DFT-PBE predicts that Sb(S) in rock-salt europium(II) sulfide (12.5% Sb doping) has a length of lattice vector a of 5.933 angstrom, a ⟨dNN⟩ (dopant site, 6-fold coordination) of 3.046 angstrom and an atomic volume change ΔΩ/Ω0 of 5.086 %.

In experiments on ZnSe (P63mc), a = 4.003, c = 6.54 Å (single crystal) and the density is 5.28 g/cm³ (wurtzite). DFT (r2SCAN) predicts that 2H-zinc selenide has a length of lattice vector a of 3.999 angstrom, a lattice constant c of 6.571 angstrom, a ρ of 5.267 g cm⁻³, a mean distance to the closest neighbouring atom of 2.453 angstrom and a shortest interatomic distance of 2.453 angstrom.

DFT-PBE predicts that Ga substituting for Zn (site 4 of 4) in MgZn4O5 [R3m] (25% Ga) has a length of lattice vector a of 3.305 angstrom, a lattice constant c of 40.03 angstrom, a ⟨dNN⟩ (dopant site, 4-fold coordination) of 1.995 angstrom and an atomic volume change ΔΩ/Ω0 of 2.680 %.

DFT (r2SCAN) gives Ag(Zn) in ZnPb [Pm-3m, #221] (1 of 16 replaced) a length of lattice vector a of 3.612 angstrom, a ⟨dNN⟩ (dopant site, 8-fold coordination) of 3.158 angstrom and an atomic volume change ΔΩ/Ω0 of 0.152 %.

DFT-PBEsol predicts that AlNbCSi [R3m, #160] has a length of lattice vector a of 3.029 angstrom and a lattice constant c of 19.77 angstrom.

PBE+D3(BJ) predicts that P(S) (next to 1 Nb and 2 Zr) in HfZrNbS6 [Cm, #8] (5.56% P doping) has a length of lattice vector a of 12.89 angstrom, a b of 3.508 angstrom, a lattice constant c of 8.355 angstrom, a ⟨dNN⟩ (dopant site, 3-fold coordination) of 2.524 angstrom and an atomic volume change ΔΩ/Ω0 of -0.093 %.

DFT-PBE gives Si substituting for Ga in AuGa [Pnma] (25% Si) (remark: doubtful: the k-mesh, or the interpolation on it, may be too coarse) a length of lattice vector a of 6.475 angstrom, a b of 3.556 angstrom and a lattice constant c of 6.376 angstrom.

In the lab, GaP (F-43m) shows a = 5.45 Å (300 K). DFT-PBEsol predicts that zinc-blende gallium phosphide has a length of lattice vector a of 5.434 angstrom.

DFT-PBEsol gives Cd(Au) (site 1 of 3) in Au5CuSn6 [C2/m, #12] (1 of 15 replaced) a length of lattice vector a of 13.18 angstrom, a b of 4.323 angstrom, a lattice constant c of 9.238 angstrom, a ⟨dNN⟩ (dopant site, 8-fold coordination) of 2.881 angstrom and an atomic volume change ΔΩ/Ω0 of 0.859 %.

DFT-PBE gives N(O) in calcite-type gallium borate (16.7% N doping) a length of lattice vector a of 4.680 angstrom, a lattice constant c of 14.52 angstrom, a mean separation between the doped site and its nearest neighbour (NN) of 1.465 angstrom and an atomic volume change ΔΩ/Ω0 of 2.386 %.

DFT-PBE gives Al(Zn) (9-fold site) in Zn5In [R32, #155] (1 of 20 replaced) a length of lattice vector a of 4.616 angstrom, a lattice constant c of 17.66 angstrom, a ⟨dNN⟩ (dopant site, 9-fold coordination) of 2.847 angstrom and an atomic volume change ΔΩ/Ω0 of 0.469 %.

DFT (LDA) gives Ge3Si [P-1, #2] a length of lattice vector a of 3.933 angstrom, a b of 6.806 angstrom and a lattice constant c of 6.809 angstrom.

DFT-PBEsol gives Se(S) in rock-salt lanthanum monosulfide (3.7% Se doping) a length of lattice vector a of 5.814 angstrom, a ⟨dNN⟩ (dopant site, 6-fold coordination) of 2.971 angstrom and an atomic volume change ΔΩ/Ω0 of 0.395 %.

Experiment gives TaS2 (R3m) a = 3.32, c = 17.94 Å (3-layer polytype, powder X-ray diffraction). Experiment gives TaS2 (hexagonal) a density of 6.86 g/cm³ (298 K). PBE+D3(BJ) gives 3R-tantalum disulfide a length of lattice vector a of 3.300 angstrom, a lattice constant c of 17.87 angstrom, a ρ of 7.247 g cm⁻³, a mean distance to the closest neighbouring atom of 2.466 angstrom and a mean spacing of neighbouring layers of 5.956 angstrom.

DFT (r2SCAN) predicts that Bi(Pb) in Pb2HfTiO6 [I4mm, #107] (12.5% Bi doping) has a length of lattice vector a of 5.689 angstrom, a lattice constant c of 8.305 angstrom, a ⟨dNN⟩ (dopant site, 8-fold coordination) of 2.604 angstrom and an atomic volume change ΔΩ/Ω0 of 0.466 %.

DFT-PBE gives TiCoSi [P-62m] a length of lattice vector a of 6.023 angstrom and a lattice constant c of 3.712 angstrom.

DFT (LDA) gives Ga2PAs [R3m, #160] a length of lattice vector a of 3.887 angstrom, a lattice constant c of 38.08 angstrom, a ρ of 4.906 g cm⁻³, a mean distance to the closest neighbouring atom of 2.363 angstrom and a shortest interatomic distance of 2.334 angstrom.

DFT-PBEsol gives Al(In) in Sc6CdIn [P-6m2, #187] (1 of 6 replaced) a length of lattice vector a of 6.321 angstrom, a lattice constant c of 5.109 angstrom, a ⟨dNN⟩ (dopant site, 12-fold coordination) of 3.101 angstrom and an atomic volume change ΔΩ/Ω0 of -0.497 %.

Experimentally, unstrained HfS2 (1T, P-3m1) has a = 3.63 Å. PBE+D3(BJ) predicts that 1T-HfS2 [P-3m1] (under +3% of biaxial strain in the (0001) plane) has a length of lattice vector a of 3.706 angstrom and a lattice constant c of 5.686 angstrom.

DFT (r2SCAN) gives a free-standing 2D crystal of BiSbSe2Te a length of lattice vector a of 4.186 angstrom and a geometric thickness (center to center of the outermost atoms) of 7.021 angstrom.

DFT-PBEsol predicts that NiCuAl [P3m1, #156] has a length of lattice vector a of 2.651 angstrom, a lattice constant c of 5.969 angstrom, a ρ of 6.820 g cm⁻³, a mean distance to the closest neighbouring atom of 2.463 angstrom and a shortest interatomic distance of 2.436 angstrom.

DFT-PBEsol predicts that PtNiCuAl2 [P3m1, #156] has a length of lattice vector a of 4.054 angstrom, a lattice constant c of 5.007 angstrom, a ρ of 8.652 g cm⁻³, a mean distance to the closest neighbouring atom of 2.441 angstrom and a shortest interatomic distance of 2.398 angstrom.

DFT-PBEsol gives CaMnFeAs2 [I-4m2, #119] a length of lattice vector a of 3.795 angstrom, a ρ of 5.990 g cm⁻³, a mean distance to the closest neighbouring atom of 2.489 angstrom and a shortest interatomic distance of 2.340 angstrom.

DFT-PBEsol predicts that B substituting for N in Hf3CN2 [P-3m1] (12.5% B) has a length of lattice vector a of 3.225 angstrom, a lattice constant c of 7.878 angstrom, a ⟨dNN⟩ (dopant site, 6-fold coordination) of 2.288 angstrom and an atomic volume change ΔΩ/Ω0 of 1.621 %.